Ta2TiVC4 in P2/m, +3% biaxial strain in the (001) plane, other dimensions held by LDA (VWN) => D(E) averaged from about 0.2 eV below to about 0.2 eV above E_F 0.435 states/eV per atom
O4 Sn1 Zr1 in Pc by PBE => direction-averaged hole mass m_h (harmonic mean) 2.556 m_e
WFeCo3Cu3 in P-4m2 by MACE-MPA-0 (machine-learned potential) => volume per atom 11.8 Å3/atom
Al3 As2 B3 N4 in P3m1 by LDA (remark: doubtful: it includes the strain energy of another functional's geometry) => ΔE_f -0.24 eV/atom
Cl2 Fe1, free-standing 2D crystal by revPBE => D(E) averaged from about 0.2 eV below to about 0.2 eV above E_F 0.954 states/eV per atom, spin polarization near E_F -100 %, largest single-site spin moment (m_max) 3.575 μB
Bi1 Sb1 Se3 in C2/m by r²SCAN+D3(BJ) (remark: doubtful: the gap is so narrow that the bands may be inverted) => average electron effective mass 0.13 m_e
C4 Nb1 Ti3 in Pmmm, ε_biax = +2.4% in the (001) plane, all other strains zero by PBEsol => average distance from each atom to its closest neighbor 2.189 Å, min. Ti–1NN distance 2.181 Å, first-shell Ti bond distance (max.) 2.220 Å
cotunnite-type ZrO2 by PBE => calculated smallest valence-to-conduction band gap at the same k-point 2.906 eV [experiment: ZrO2 (monoclinic, P21/c): smallest direct gap 5.3 eV (electron energy loss spectroscopy)]
Hf3 O8 Sn1 in P-4m2 by PBEsol => volume per atom 11.1 Å3/atom
Eu1 Ir1 P1 in P2_13 by PBE+U => lattice parameter a 6.336 Å [experiment: a = 6.272 Å (single crystal, single-crystal X-ray diffraction)]
Ge5Si7 in P3m1 by HSEsol => calculated VBM–CBM gap 0.73 eV
BiAsO4 in P-4m2 by PBE => volume per atom 13.3 Å3/atom [experiment: BiAsO4 (P21/c): volume 13.35 Å³/atom (diffraction)]
Nb2 S1 Se7 W2 in P3m1 by r²SCAN+D3(BJ) => ΔE_f -0.82 eV/atom
Sb1 Te1 in Fm-3m by PET-OMAD-S (machine-learned potential) => ΔE relative to P-3m1 93.75 meV/atom
Hf1 Mo1 in P-6m2 by LAK => D(E) averaged from about 0.2 eV below to about 0.2 eV above E_F 0.568 states/eV per atom
Ag1 In2 Li1 S4 in I-4 by PET-OMAD-S (machine-learned potential) => volume per atom 23.1 Å3/atom
SnSSe in P21/m by r²SCAN+rVV10 (remark: doubtful: it includes the strain energy of another functional's geometry) => ΔE_f -0.52 eV/atom
Se5 Te1 in C2, C2 site ordering, fraction of unlike pairs = 33% by PBE+D3(BJ) => volume per atom 25.6 Å3/atom
O4 Ti1 W1 in Pmn2_1 by PET-MAD-S 1.6 (machine-learned potential) => bulk modulus K 231 GPa
Ca3 In1 in Fm-3m by PBEsol => volume per atom 31.2 Å3/atom
In1 N3 Sc2 in Immm, -3% uniaxial strain parallel to [010] by LDA => calculated VBM–CBM gap 0.92 eV
Ni2CuPb in P3m1 by r2SCAN => volume per atom 13.8 Å3/atom
As2 Ga5 N4 Sb1 in P3m1 by PBEsol => ΔE_f -0.21 eV/atom
SnPb2Ge3 in I-4m2 by PBEsol => ΔE_f 0.21 eV/atom